Calculated properties

crystal	space group	system	functional	remark	result	expt.
OsOI2	Immm	-	r2SCAN+D3(BJ)	-	DOS within ~0.2 eV of E_F 0.360 states/eV per atom; ⟨v_F⟩ 5.945 10⁵ m/s	-
orthorhombic CaO4Br2	#68	-	BLYP+D3(BJ)	-	hole conductivity effective mass (directional harmonic mean) 2.818 mₑ; arithmetic mean of the Voigt and Reuss shear moduli 23.72 GPa; Young's modulus (Voigt–Reuss–Hill average) 58.80 GPa; ν (Hill average) 0.239	-
trigonal Ba3Sc2ZrO9	#164	biaxially strained by +4.5% in the (11-20) plane, cell otherwise fixed	rMS-RPBEl	-	computed E_g 0.00 eV	-
orthorhombic HfSnGe2O8	#47	-	r2SCAN meta-GGA	without LO-TO splitting	highest optical phonon frequency at Γ 826 1/cm	-
cubic Be4Te3O	#215	-	r2SCAN meta-GGA	-	formation energy per atom -0.66 eV atom⁻¹	-
tetragonal AgCu2SbTe4	#121	-	DFT-LDA	-	DOS within ~0.2 eV of E_F 0.294 states/eV per atom	-
CsSiS3	P-1	-	HISS+SOC	doubtful: the cell's symmetry or starting geometry may have kept it from a lower structure	computed lowest direct bandgap 4.024 eV	-
In2Ga5AlAs8	P3m1	-	DFT (PBEsol)	-	elastic stiffness c44 28.56 GPa; ν (Hill average) 0.269; Vickers hardness H_V from an empirical formula 5.283 GPa; polycrystalline longitudinal sound velocity 4.614 km/s; polycrystalline transverse sound velocity 2.594 km/s; elastic Debye temperature θ_D 297.7 K	-
orthorhombic Sc2S2Te	#71	-	LMBJ	-	hole conductivity effective mass (directional harmonic mean) 0.337 mₑ	-
orthorhombic SrCaAuAl	#38	-	HSE06 hybrid DFT	-	DOS within ~0.2 eV of E_F 0.685 states/eV per atom; ⟨v_F⟩ 5.007 10⁵ m/s	-
tetragonal CaCo2Si2	#139	(001) biaxial strain, ε = -2.4%	r2SCAN meta-GGA	-	volume per atom 14.4 A^3/atom	-
YAg4Ga	F-43m	-	revTPSS	-	computed E_g 0.00 eV	-
cubic Ru3Ga	#225	fixed Fe3Ga cell	HSE06 hybrid DFT	-	DOS within ~0.2 eV of E_F 0.899 states/eV per atom; ⟨v_F⟩ 2.322 10⁵ m/s	-
double perovskite Cs2AgSbBr6	-	-	HSE06 hybrid DFT	-	ρ_calc 4.473 g cm⁻³; mean nearest-neighbour (NN) spacing 3.044 angstrom; unit-cell edge length a 11.31 angstrom; ⟨d⟩ from the Sb site to its 6 NNs 2.798 angstrom	a = 11.158 Å (single crystal, single-crystal X-ray diffraction)
orthorhombic BaSi6N8O	#44	-	r2SCAN meta-GGA	-	volume per atom 11.9 A^3/atom	-
rhombohedral Na2RbRhCl6	#146	-	r2SCAN meta-GGA	-	computed lowest direct bandgap 2.190 eV	-
monoclinic In2C3N6	#12	-3% [100] uniaxial strain	DFT (PBEsol)	without LO-TO splitting	highest optical phonon frequency at Γ 2108 1/cm	-
CdHg5S4Te2	P3m1	+3% uniaxial strain along [11-20], other dimensions held	HISS	-	strain energy per atom 5.846 meV/atom; uniaxial tensile stress (negative in compression) 2.255 GPa	-
hexagonal YZn2Al3	#191	-	MGGAC	-	DOS within ~0.2 eV of E_F 0.385 states/eV per atom	-
CsRbZn2P2	P-3m1	-	r2SCAN meta-GGA	-	volume per atom 27.3 A^3/atom	-
cubic BAs	F-43m	+0.8% uniaxial strain along [110]	r2SCAN meta-GGA	-	volume per atom 13.8 A^3/atom	unstrained BAs (F-43m): volume = 13.63 Å³/atom (diffraction)
tetragonal AgCu2AsTe4	#121	biaxially strained by +1.6% in the (001) plane, cell otherwise fixed	PET-OMAD-S (machine-learned potential)	-	lowest ω_opt(Γ) (< 0 if imaginary) 36.54 1/cm	-
MgCuAl	Imma	at 20 GPa	DFT (PBEsol)	-	computed E_g 0.00 eV	-
rhombohedral CsIBr2	#166	-	DFT (PBEsol)	-	formation energy per atom -1.19 eV atom⁻¹	-
NbPt	P4/nmm	-	HSE06 hybrid DFT	-	formation energy per atom -0.52 eV atom⁻¹	-
orthorhombic W3V	#63	-	DFT (PBEsol)	without LO-TO splitting	highest optical phonon frequency at Γ 311 1/cm	-
La3Al	I4/mmm	-	AM05	-	formation energy per atom -0.18 eV atom⁻¹	-
rhombohedral La3InS6	#146	-	r2SCAN meta-GGA	-	electron band mass 0.98 mₑ	-
tetragonal Sc2RuAgC	#123	-	DFT (PBEsol)	-	formation energy per atom -0.43 eV atom⁻¹	-
rutile-type SiO2	-	-	TM	-	volume per atom 7.9 A^3/atom	volume = 7.75 Å³/atom (diffraction)
tetragonal MgNbPt2	#123	-	r2SCAN+SOC	-	DOS within ~0.2 eV of E_F 0.379 states/eV per atom	-
tetragonal Ba4GeS5	#79	2 GPa	DFT (PBEsol)	-	computed lowest direct bandgap 1.963 eV	-